Simulation summary

Q: What does r2SCAN meta-GGA give for Cu1 Pd1 Sn2 [P-3m1]?
A: The cell volume per atom is 19.3 Å^3/atom.

Task: estimate the PET-OMAD-S (machine-learned potential) result for delta-TiH2 [Fm-3m] (at 4 GPa).
Answer: cell volume per atom 6.8 Å^3/atom
Experiment gives TiH2 (Fm-3m) at ambient pressure a volume of 7.25 Å³/atom (diffraction).

Q: What does WC give for rock-salt MgO ((001)-plane biaxial strain: +1.2%)?
A: The theoretical bandgap energy is 4.49 eV.
When unstrained MgO (Fm-3m) is measured, the band gap is 7.8 eV.

Task: estimate the GW (G₀W₀@PBEsol) result for Be2 Mg1 N2 [P-3m1].
Answer: theoretical minimum direct band gap 6.824 eV

Task: estimate the DFT (PBEsol) result for ordered Ga0.5Al0.5N [P3m1].
Answer: cell volume per atom 10.9 Å^3/atom

Task: estimate the PET-OMAD-S (machine-learned potential) result for pyrite-type RuS2 [Pa-3].
Answer: speed of sound (longitudinal, polycrystalline) 7.247 km/s, polycrystalline transverse sound velocity 4.349 km/s and θ_D from elastic constants 587.9 K

Q: What does DFT (PBE) give for Al1 C2 Hf1 [P-6m2]?
A: The theoretical bandgap energy is 0.00 eV.

Task: estimate the DFT (PBEsol) result for B2 N1 P1 [Cm] (remark: doubtful).
Answer: static ε_r 9.8

Q: What does PET-OMAD-S (machine-learned potential) give for Pt1 Ru2 [P-3m1]?
A: The c44 is 125.5 GPa, the polycrystalline Poisson's ratio ν (Hill average) is 0.276, the speed of sound (longitudinal, polycrystalline) is 5.642 km/s, the polycrystalline transverse sound velocity is 3.137 km/s and the θ_D from elastic constants is 432.5 K.

Task: estimate the r2SCAN meta-GGA result for Os [P63/mmc] (at 6 GPa).
Answer: cell volume per atom 13.8 Å^3/atom
Experiment gives Os (P63/mmc) at ambient pressure a volume of 13.99 Å³/atom (diffraction).

Task: estimate the PET-OMat-S+D3(BJ) (machine-learned potential) result for As1 B2 Sb1 [R3m] (+1.5% uniaxial deformation along [0001]).
Answer: energy relative to the unstrained structure 2.623 meV atom⁻¹ and σ_uniaxial (tensile > 0) 3.700 GPa

Q: What does RPBE give for ordered AlAs0.5Sb0.5 [P-4m2] (P = 2 GPa)?
A: The orientationally averaged effective hole mass (harmonic average) is 0.214 mₑ.

Task: estimate the DFT (PBE) result for C1 Cd1 Se3 [R-3c].
Answer: G_VRH 11.09 GPa, Young's modulus (Voigt–Reuss–Hill average) 30.28 GPa, c11 68.69 GPa, c12 36.76 GPa and c13 26.70 GPa

Q: What does DFT (PBEsol) give for 6H-SiC [P63mc] (-0.8% uniaxial strain along [0001])?
A: The cell volume per atom is 10.3 Å^3/atom.
In experiments on unstrained SiC (6-layer polytype, P63mc), the volume is 10.36 Å³/atom (diffraction).

Q: What does DFT-LDA give for Si2 Y1 [P6/mmm] (remark: doubtful)?
A: The mean magnitude of the group velocity on the Fermi surface is 6.547 10⁵ m/s.

Q: What does DFT (PBE) give for Al1 Ru1 Ta1 Ti1 [P4mm]?
A: The E_form is -0.32 eV atom⁻¹.